Crystal  Symmetry  Functional  Result
MnIn31Sn16Se16  P2  r²SCAN+rVV10  bulk modulus 42 GPa
AgMgGaTe3  I-42d, no. 122  r²SCAN+rVV10  density 5.19 g/cm³; energy above competing phases 16 meV/atom; cohesive energy 3.12 eV/atom
Sc3MgAl  Cmcm, no. 63  r2SCAN meta-GGA  net magnetic moment 0.19 μB per atom
La4AuCl3  I4/mmm, no. 139  HSE06 hybrid DFT  theoretical band gap 0.00 eV
InAlS3  P6_1, no. 169  HSE06 hybrid DFT  volume 24.0 Å³ per atom
BaGa2As2  P2_1/c, no. 14  r²SCAN+rVV10  elongation of the equilibrium shape 1.02; flatness of the equilibrium shape 1.245; share of the equilibrium shape on its main form of face 53 %; mean surface energy of the equilibrium shape 0.64 J/m²; formation energy of a 5 nm particle -0.675 eV per atom; sphericity of the equilibrium shape 0.87
Cs2SbF5  Cmcm, no. 63  G0W0 from r²SCAN  theoretical band gap by G0W0 8.18 eV
Sr2Hf3O8  C2/m, no. 12  PBEsol ΔSCF, scaled to measurement  estimated energy of Ce³⁺'s lowest 4f-5d absorption 3.86 eV
SrLa31  Pm-3m, no. 221  r2SCAN meta-GGA  density 5.86 g/cm³; cohesive energy 3.86 eV/atom; states at Fermi level 1.231 per eV per atom
MnRhGe  Ima2, no. 46  r2SCAN meta-GGA  density 8.68 g/cm³; energy above competing phases -81 meV/atom; cohesive energy 4.71 eV/atom; states at Fermi level 0.37 per eV per atom
AgIn2PSe2  I-4m2, no. 119  r²SCAN+rVV10  shear modulus 17 GPa; Young's modulus 46 GPa
eta-Mn3N2(110) surface  I4/mmm, no. 139  r2SCAN meta-GGA  surface energy 1.01 J/m²